Calculated properties

## AgAuMgBa [R3m, #160]
DFT (PBEsol) results
lowest ω<sub>opt</sub>(Γ) (< 0 if imaginary): 64.55 cm⁻¹
ab-plane electron-phonon resistivity at room temperature: 14.20 micro-ohm cm
c-axis electron-phonon resistivity at room temperature: 32.58 micro-ohm cm
electron-phonon coupling strength λ: 0.355
electron mean free path at room temperature: 9.451 nm

## CuAgGeS2Te [P1]
PBE0-1/3+SOC results
theoretical bandgap: 2.4 eV

## ZrTl<sub>2</sub>F<sub>6</sub> [P-3m1, #164], (0001) biaxial strain, ε = +2%
HSE06 hybrid DFT results
theoretical minimum direct energy gap: 6.342 eV

## SrBa<sub>2</sub>Cl<sub>6</sub> [P-62m, #189]
PET-OMAD-S+D3(BJ) (machine-learned potential) results
Hill-averaged shear modulus G<sub>H</sub>: 19.73 GPa
Hill-averaged Young's modulus: 51.36 GPa
elastic modulus C<sub>11</sub>: 70.43 GPa
elastic modulus C<sub>12</sub>: 34.92 GPa
elastic modulus C<sub>13</sub>: 29.53 GPa
elastic modulus C<sub>33</sub>: 61.62 GPa

## Ti4ZrV3Ge4 [I-42m]
HSE12s+SOC results
remark: doubtful
formation energy referenced to the P4/nmm phases of TiVGe and TiZrGe: 33.26 meV atom⁻¹

## Rh<sub>3</sub>WMg<sub>2</sub> [P4/mmm, #123]
r2SCAN+D3(BJ) results
density of states within about 0.2 eV of the Fermi energy: 0.571 states/eV per atom

## ScPOTeSe<sub>2</sub> [P1, #1]
SevenNet-l3i5 (machine-learned potential) results
lowest ω<sub>opt</sub>(Γ) (< 0 if imaginary): 42.94 cm⁻¹

## Pt<sub>2</sub>NaKRb<sub>2</sub>C<sub>4</sub> [Cm, #8]
HSE06 hybrid DFT results
electron effective mass: 0.31 m_e

## AlGaBP<sub>3</sub> [P3m1, #156]
AM05 results
V/N: 17 Å³/atom

## Pb<sub>2</sub>SBr<sub>2</sub> [R-3m, #166]
SCAN+rVV10 results
electron effective mass: 0.31 m_e

## Ti<sub>3</sub>SbGa<sub>2</sub>N<sub>2</sub> [P3m1, #156]
r2SCAN meta-GGA results
V/N: 16 Å³/atom

## SnW<sub>2</sub>S<sub>3</sub>Se<sub>3</sub> [Cm, #8]
rev-vdW-DF2 results
remark: doubtful: it includes the strain energy of another functional's geometry
heat of formation: -0.4 eV/atom

## Cd3STeSe [Cm]
PBEsol+D3(BJ) results
remark: doubtful: the gap is so narrow that the bands may be inverted
hole effective mass (harmonic mean over directions): 0.124 m_e

## Ru3As7P5 [P1]
DFT-LDA results
remark: doubtful: it includes the strain energy of another functional's geometry
heat of formation: -0.3 eV/atom

## SrZnO<sub>2</sub> (strontium zincate) [Cmcm, #63], constrained to the BaZnO<sub>2</sub> lattice
vdW-DF3-opt1 results
theoretical minimum direct energy gap: 1.553 eV
experiment: SrZnO2 (Pnma): band gap 3.95 eV (nanostructure, optical absorption edge)

## CdO (cadmium monoxide) [F-43m, #216]
r2SCAN meta-GGA results
lattice parameter a: 5.094 Å
density: 6.452 g cm⁻³
average nearest-neighbor distance: 2.206 Å
minimum distance from Cd to its nearest neighbors: 2.206 Å
longest center-to-vertex distance in the Cd coordination polyhedron: 2.206 Å
experiment: CdO (halite, Fm-3m): density 8.27 g/cm³ (calculated from molar volume)

## Ru2CuAl [Pmmm]
TM results
V/N: 13 Å³/atom

## Be<sub>4</sub>SO<sub>3</sub> [Amm2, #38]
DFT-LDA results
theoretical bandgap: 2.8 eV

## K<sub>2</sub>TeO<sub>4</sub> (potassium tellurate(VI)) [I4/mmm, #139]
DFT (PBEsol) results
remark: without LO-TO splitting
top zone-centre optical mode: 712 cm⁻¹

## Zn<sub>4</sub>PbSSe<sub>4</sub> [I-4m2, #119]
HSE06 hybrid DFT results
remark: without LO-TO splitting
top zone-centre optical mode: 289 cm⁻¹

## Sb<sub>2</sub>Se<sub>3</sub> (diantimony triselenide) [R-3c, #167]
HSE06 hybrid DFT results
theoretical minimum direct energy gap: 1.250 eV
experiment: Sb2Se3 (orthorhombic, Pnma): smallest direct gap 1.17 eV (298 K)

## AlVTi<sub>2</sub>N<sub>2</sub> [Imm2, #44]
r2SCAN+SOC results
theoretical bandgap: 0.0 eV

## PbMgGeO<sub>4</sub> [Pmc2<sub>1</sub>, #26]
r2SCAN meta-GGA results
heat of formation: -1.4 eV/atom

## In<sub>5</sub>N<sub>4</sub>Sb [I-4, #82]
GFN1-xTB (tight binding) results
elastic modulus C<sub>44</sub>: 16.39 GPa
Poisson's ratio (Voigt–Reuss–Hill average): 0.384
empirical-model Hv: 2.426 GPa
aggregate compressional wave velocity V<sub>P</sub>: 3.585 km/s
polycrystalline transverse sound velocity: 1.559 km/s
elastic Debye temperature θ<sub>D</sub>: 196.8 K